First-principles data

## epsilon-TaN (space group No. 189)
r2SCAN results
ΔH_f: -1.35 eV atom⁻¹
experiment: TaN (phase not stated): formation enthalpy = -58.2 kcal/mol (298 K)

## LaCu2 (space group No. 191)
PW91 results
ΔH_f: -0.24 eV atom⁻¹

## CuI (space group No. 63)
revTPSS results
ΔH_f: 0.11 eV atom⁻¹
experiment: CuI (F-43m): formation enthalpy = -67.8 kJ/mol, or -0.351 eV/atom (298.15 K)

## LaAl2Ge2 (space group No. 164)
r2SCAN results
ΔH_f: -0.55 eV atom⁻¹

## ZrMoNb2N4 (space group No. 187)
LDA results
remark: doubtful: it includes the strain energy of another functional's geometry
ΔH_f: -1.43 eV atom⁻¹

## GaAlN2 (space group No. 166)
LDA results
ΔH_f: -0.98 eV atom⁻¹

## TiTaRu2 (space group No. 123)
PBE results
ΔH_f: -0.53 eV atom⁻¹

## TiAg (space group P-3m1)
r2SCAN results
ΔH_f: 0.06 eV atom⁻¹
experiment: TiAg (P4/nmm): formation enthalpy = -3.199 kJ/mol (powder, direct synthesis calorimetry)

## Ti2CuAl (space group No. 139)
MACE-MPA-0 (machine-learned potential) results
ΔH_f: -0.24 eV atom⁻¹

## cubic antiperovskite Ca3NSb
PBEsol results
ΔH_f: -1.18 eV atom⁻¹

## D022-TiGa3
PET-OMat-S (machine-learned potential) results
ΔH_f: -0.36 eV atom⁻¹

## Pb2ZnTe3 (space group P-3m1)
PET-OMAD-S (machine-learned potential) results
ΔH_f: -0.28 eV atom⁻¹

## MgGeN2 (space group No. 156)
PET-MAD-S 1.6 (machine-learned potential) results
ΔH_f: -0.54 eV atom⁻¹

## HfTi2N3 (space group No. 139)
PW91 results
ΔH_f: -2.02 eV atom⁻¹

## TaVWC2 (space group No. 160)
r2SCAN results
ΔH_f: -0.45 eV atom⁻¹

## wurtzite AlP (space group P63mc)
r2SCAN results
ΔH_f: -0.74 eV atom⁻¹
experiment: AlP (F-43m): formation enthalpy = -166.5 kJ/mol (single crystal, 298 K)

## RbBiS2 (space group No. 166)
optB88-vdW results
ΔH_f: -0.99 eV atom⁻¹

## NbRuN (space group No. 129)
TPSS results
remark: doubtful: it includes the strain energy of another functional's geometry
ΔH_f: -0.62 eV atom⁻¹

## CuAlTe2 (space group I-42d)
PET-OMAD-S (machine-learned potential) results
ΔH_f: -0.28 eV atom⁻¹

## Cu2Sb (space group No. 129)
PBEsol results
ΔH_f: 0.00 eV atom⁻¹
experiment: formation enthalpy = -2.74 kcal/mol (298 K)

## KSe3Br (space group No. 160)
PBE results
ΔH_f: -0.40 eV atom⁻¹

## SnSi3O8 (space group No. 71)
PBE results
ΔH_f: -2.21 eV atom⁻¹

## CdPb2S2Se (space group No. 139)
PBEsol results
ΔH_f: -0.52 eV atom⁻¹

## Na7LiSe4 (space group No. 215)
PBEsol results
ΔH_f: -1.05 eV atom⁻¹

## TiWC (space group No. 119)
PET-OMAD-S (machine-learned potential) results
ΔH_f: -0.41 eV atom⁻¹

## TiTaN2 (space group No. 164)
r2SCAN results
ΔH_f: -1.35 eV atom⁻¹

## TiN
r2SCAN results
ΔH_f: -1.95 eV atom⁻¹
experiment: formation enthalpy = -336 kJ/mol (NaCl type, 298 K)

## CuZn2O3 (space group No. 139)
SevenNet-l3i5 (machine-learned potential) results
ΔH_f: -0.99 eV atom⁻¹

## Mg3InC (space group No. 221)
PET-OMat-S (machine-learned potential) results
ΔH_f: 0.12 eV atom⁻¹

## Cd3HgS4 (space group P-43m)
PBEsol results
ΔH_f: -0.51 eV atom⁻¹

## WRuN (space group No. 129)
PET-OMat-S (machine-learned potential) results
ΔH_f: -0.13 eV atom⁻¹

## RbAg3Cl4 (space group No. 221)
LDA results
ΔH_f: -0.76 eV atom⁻¹